DFT results

With PBE+D3, we obtain for Cr (space group Im-3m) a cell volume per atom of 11 Å3/atom. Measurements on it find a volume of 11.99 Å³/atom (diffraction).
With r²SCAN, we obtain for pyrite iron disulfide (space group Pa-3) a cell volume per atom of 13 Å3/atom. Experimentally, it has a volume of 13.25 Å³/atom (diffraction).
With B3LYP, we obtain for CaCl2-type CaBr2 (space group Pnnm) a cell volume per atom of 35 Å3/atom. Experimentally, it has a volume of 32.74 Å³/atom (diffraction).
With MS2, we obtain for B5BaKO9 (space group P21/c) a cell volume per atom of 12 Å3/atom. Measurements on it find a volume of 12.29 Å³/atom (296 K, diffraction).
With HSE, we obtain for STGS (space group P321) a cell volume per atom of 13 Å3/atom. When Sr3Ga3TaSi2O14 (P321) is measured, the volume is 13.15 Å³/atom (diffraction).
Calculations on Sc5Sn3 (space group P63/mcm) with HSE06+D3 yield a cell volume per atom of 22 Å3/atom. Experimentally, it has a volume of 22.85 Å³/atom (diffraction).
With DFT-LDA, we obtain for 2H-tungsten diselenide (space group P63/mmc) a cell volume per atom of 20 Å3/atom. Measurements on WSe2 (P63/mmc) find a volume of 20.26 Å³/atom (diffraction).
With r2SCAN0, we obtain for claudetite (As2O3) (space group P21/c) a cell volume per atom of 16 Å3/atom. Experimentally, it has a volume of 15.41 Å³/atom (diffraction).
With SCAN, we obtain for double hexagonal close-packed lanthanum a cell volume per atom of 37 Å3/atom. In experiments on it, the volume is 37.42 Å³/atom (diffraction).
Calculations on CsHoTe3Zn (space group Cmcm) with optB88-vdW yield a cell volume per atom of 36 Å3/atom. When it is measured, the volume is 35.31 Å³/atom (153 K, diffraction).
Calculations on D03 Fe3Ga (space group Fm-3m) with vdW-DF-cx yield a cell volume per atom of 11 Å3/atom. Experiment gives Fe3Ga (Pm-3m) a volume of 12.67 Å³/atom (diffraction).
Calculations on Na2SiO3 (space group Cmc21) with r2SCAN+D4 yield a cell volume per atom of 13 Å3/atom. As measured, Na2SiO3 (Cmc21) has a volume of 12.58 Å³/atom (diffraction).
With r2SCAN0, we obtain for tetrahydroxydiboron (space group P21/c) a cell volume per atom of 9 Å3/atom. In the lab, H4B2O4 (P21/c) shows a volume of 8.98 Å³/atom (273 K, diffraction).
Calculations on dichromium nitride (space group P-31m) with r2SCAN-L yield a cell volume per atom of 10 Å3/atom. Experiment gives Cr2N (P-31m) a volume of 9.97 Å³/atom (diffraction).
Calculations on tellurium tetrachloride (space group C2/c) with r2SCAN0 yield a cell volume per atom of 32 Å3/atom. In the lab, it shows a volume of 30.23 Å³/atom (diffraction).
Calculations on indium(III) chloride (space group C2/m) with PBE0 yield a cell volume per atom of 31 Å3/atom.